{"formula": "TiMnGa₂", "sg": "P4/mmm, tetragonal", "xc": "HSE06", "magnetic moment [μB per atom]": 0.94}
{"formula": "MnRh₂In", "sg": "R3̄m, rhombohedral", "xc": "HSE06", "magnetic moment [μB per atom]": 0.00}
{"formula": "Fe3N2", "sg": "I4/mmm", "case": "+1.5% uniaxial strain along [100]", "xc": "WC", "remark": "not the ground state", "magnetic moment [μB per atom]": 0.00}
{"formula": "VTe₂", "sg": "P3̄m1, trigonal", "xc": "BEEF-vdW", "remark": "doubtful: it relaxed to a cell whose proportions differ from the given one's by over 8%", "magnetic moment [μB per atom]": 0.40}
{"formula": "SnVAsO₆", "sg": "P312, trigonal", "xc": "r2SCAN+SOC", "remark": "not the ground state", "magnetic moment [μB per atom]": 0.22}
{"formula": "cubic perovskite SrFeO₃", "sg": "Pm3̄m, cubic", "measured": "saturation moment per atom = 0.7 μB (in a saturating field, 4 K, pulsed-field magnetization along [111])", "xc": "r2SCAN+rVV10", "magnetic moment [μB per atom]": 0.78}
{"formula": "Co4CuAgAl2", "sg": "Cmmm", "xc": "r2SCAN", "magnetic moment [μB per atom]": 0.77}
{"formula": "Ba₃FeBi₂O₉", "sg": "P3̄m1, trigonal", "xc": "HSE06", "magnetic moment [μB per atom]": 0.31}
{"formula": "Co₂PtNi", "sg": "I4/mmm, tetragonal", "case": "-2% (100) biaxial strain", "xc": "rMS-RPBEl", "magnetic moment [μB per atom]": 1.22}
{"formula": "B19 TiAu martensite", "case": "+1.5% (001) biaxial strain", "xc": "r2SCAN", "magnetic moment [μB per atom]": 0.59}
{"formula": "MnTiNbAu", "sg": "P4mm, tetragonal", "xc": "HSE06", "magnetic moment [μB per atom]": 0.72}
{"formula": "SrCaMnSeO6", "sg": "I-4", "xc": "vdW-DF2", "remark": "not the ground state", "magnetic moment [μB per atom]": 0.30}
{"formula": "VPdPt₂", "sg": "P4/mmm, tetragonal", "xc": "rev-vdW-DF2", "magnetic moment [μB per atom]": 0.30}
{"formula": "Sr₈Co₃Ru", "sg": "Pm3̄m, cubic", "case": "in the unit cell of Sr₈RuIr₃", "xc": "r2SCAN", "remark": "doubtful", "magnetic moment [μB per atom]": 0.41}
{"formula": "MnRuNiAl", "sg": "F-43m", "case": "+0.75% uniaxial strain along [001]", "xc": "r2SCAN", "magnetic moment [μB per atom]": 1.02}
{"formula": "Sc2MnCo2Sn", "sg": "P-3m1", "xc": "v2-sregTM", "magnetic moment [μB per atom]": 0.76}
{"formula": "Fe₃Ga", "sg": "Immm, orthorhombic", "case": "uniaxial strain ε = -1% along [010]", "xc": "PBEsol+SOC", "magnetic moment [μB per atom]": 1.72}
{"formula": "NbAgCo3Ni", "sg": "R3m", "case": "+0.75% biaxial strain in the (0001) plane", "xc": "MS0", "magnetic moment [μB per atom]": 0.54}
{"formula": "Cu2Br3Cl", "sg": "Pm", "xc": "HSE06+D3(BJ)", "magnetic moment [μB per atom]": 0.33}
{"formula": "NaErSe₂", "sg": "R3̄m, rhombohedral", "xc": "HSE06", "magnetic moment [μB per atom]": 0.75}
{"formula": "RuCoPbO₆", "sg": "P312, trigonal", "case": "under 2 GPa pressure", "xc": "r2SCAN", "magnetic moment [μB per atom]": 0.15}
{"formula": "Ca₂NiPd", "sg": "Fm3̄m, cubic", "case": "in the unit cell of Ca₂PtPd", "xc": "PBEsol", "remark": "doubtful", "magnetic moment [μB per atom]": 0.00}
{"formula": "Ta₃Mn₂Fe", "sg": "P4/mmm, tetragonal", "xc": "LDA", "magnetic moment [μB per atom]": 0.09}
{"formula": "Mn₂FeZn", "sg": "P4/mmm, tetragonal", "xc": "HISS", "remark": "doubtful: it relaxed to a cell whose proportions differ from the given one's by over 8%", "magnetic moment [μB per atom]": 2.72}